{"compound": "Sr3AuPO2", "space_group": "P4mm", "method": "r2SCAN", "V/N [Å³/atom]": 24.4}
{"compound": "Ga2N5Zn3", "space_group": "P-3m1", "system": "non-spin-polarized", "method": "r2SCAN", "theoretical density [g/cm3]": 5.02, "cohesive energy per atom [eV per atom]": 3.56, "density of states at the Fermi energy [per eV per atom]": 0.08}
{"compound": "LiBe3BO5", "space_group": "Pmn21", "method": "HSE06", "computed minimum vertical gap between the valence and conduction bands [eV]": 9.58}
{"compound": "Cu2ZnNiO5", "space_group": "R-3m", "method": "r2SCAN+U", "theoretical density [g/cm3]": 6.24, "energy above the convex hull of competing phases [meV/atom]": 57, "density of states at the Fermi energy [per eV per atom]": 0.26}
{"compound": "AlGe2Ni", "space_group": "R-3m", "method": "r2SCAN", "theoretical density [g/cm3]": 5.75, "energy above the convex hull of competing phases [meV/atom]": 49, "cohesive energy per atom [eV per atom]": 4.29, "density of states at the Fermi energy [per eV per atom]": 0.18}
{"compound": "HfNbSi2", "space_group": "P21/m", "method": "r2SCAN", "V/N [Å³/atom]": 16.1}
{"compound": "Cr2LuZn4", "space_group": "I4/mmm", "system": "(001) surface", "method": "r2SCAN", "E_vac − EF [eV]": 3.61}
{"compound": "MoNbO6Sr2", "space_group": "P21/c", "method": "HSE06", "net magnetic moment μ [Bohr magnetons per atom]": 0.00}
{"compound": "CuGaSi2", "space_group": "Cmmm", "method": "r2SCAN", "computed Eg [eV]": 0.00}
{"compound": "BGaO6Sn2", "space_group": "P-1", "method": "r2SCAN+rVV10", "theoretical density [g/cm3]": 5.94, "cohesive energy per atom [eV per atom]": 5.39}
{"compound": "Al2Cr3Ti", "space_group": "P-3m1", "system": "(11-20) surface", "method": "r2SCAN", "E_vac − EF [eV]": 4.71}
{"compound": "Ni8Pt8Sc6Si7", "space_group": "Fm-3m", "system": "(111) surface", "method": "r2SCAN", "surface energy [J m-2]": 1.75}
{"compound": "Ba3YN3", "space_group": "P-3", "method": "r2SCAN", "theoretical density [g/cm3]": 4.97, "energy above the convex hull of competing phases [meV/atom]": 164, "cohesive energy per atom [eV per atom]": 4.36, "density of states at the Fermi energy [per eV per atom]": 0.33}
{"compound": "Co3RhSn2Ti2", "space_group": "Pn-3m", "method": "r2SCAN", "G [GPa]": 84, "modulus of elasticity [GPa]": 217}
{"compound": "CaMnZnP2", "space_group": "P3m1", "method": "r2SCAN", "V/N [Å³/atom]": 19.2}
{"compound": "CrNb6O4", "space_group": "P4/mmm", "system": "double counting: following, bands: r2scan, kelvin: 600", "method": "r2SCAN+DMFT at 600 K", "smaller of the magnetic-ion shares of the valence and conduction band edge states in DMFT, taken as 0 when no gap exists or a wide band sets it [%]": 0.00}
{"compound": "Na4Zr2Ge3O12", "space_group": "R-3c", "method": "HSE06", "computed Eg [eV]": 5.60}
{"compound": "N3PZn2", "space_group": "P63mc", "method": "HSE06", "computed Eg [eV]": 3.47, "measured": "N3PZn2 (Cmc21): band gap 4.2 eV (powder, N K-edge X-ray emission and absorption spectroscopy)"}
{"compound": "Cu7GaCr6O14", "space_group": "R-3", "method": "r2SCAN+U", "remark": "the magnetic order is undecided", "net magnetic moment μ [Bohr magnetons per atom]": 0.00}
{"compound": "cupric oxide", "space_group": "C2/c", "method": "r2SCAN+U", "V/N [Å³/atom]": 9.9, "measured": "CuO (Cc): volume 10.16 Å³/atom (diffraction)"}
{"compound": "NV3Zn", "space_group": "R-3m", "method": "r2SCAN", "net magnetic moment μ [Bohr magnetons per atom]": 0.00}
{"compound": "MnHfTi4N5", "space_group": "P4/nmm", "method": "PBEsol", "V/N [Å³/atom]": 9.9}
{"compound": "La4LiO10ScTi", "space_group": "P21", "method": "r2SCAN", "formation energy from the elements [eV per atom]": -3.56}
{"compound": "MoS4Zn", "space_group": "I-4", "method": "r2SCAN", "theoretical density [g/cm3]": 3.24, "energy above the convex hull of competing phases [meV/atom]": 283, "cohesive energy per atom [eV per atom]": 3.69}
{"compound": "AsFeSn", "space_group": "P21/m", "method": "r2SCAN+rVV10", "theoretical density [g/cm3]": 7.49, "energy above the convex hull of competing phases [meV/atom]": 56, "cohesive energy per atom [eV per atom]": 3.85, "density of states at the Fermi energy [per eV per atom]": 0.25}
{"compound": "Co2GeO5", "space_group": "C2/m", "method": "r2SCAN+U", "V/N [Å³/atom]": 9.7}
{"compound": "As3Ni4Sn", "space_group": "Cmcm", "method": "r2SCAN", "theoretical density [g/cm3]": 8.13, "cohesive energy per atom [eV per atom]": 4.08, "density of states at the Fermi energy [per eV per atom]": 0.447}
{"compound": "Pt3Se2", "space_group": "P-3m1", "method": "r2SCAN+rVV10", "theoretical density [g/cm3]": 9.44, "energy above the convex hull of competing phases [meV/atom]": 574, "cohesive energy per atom [eV per atom]": 4.51, "density of states at the Fermi energy [per eV per atom]": 0.77}
{"compound": "InSn2V9", "space_group": "P-3c1", "system": "(12-32) surface", "method": "PBEsol", "surface energy [J m-2]": 2.08}
{"compound": "Sc3WN5", "space_group": "P-1", "method": "r2SCAN", "formation energy from the elements [eV per atom]": -1.56}
{"compound": "Ca5MgMn2As2F10", "space_group": "R-3m", "method": "r2SCAN+U", "G [GPa]": 32, "modulus of elasticity [GPa]": 84}
{"compound": "CCaClSc", "space_group": "P63mc", "method": "r2SCAN", "formation energy from the elements [eV per atom]": -1.15}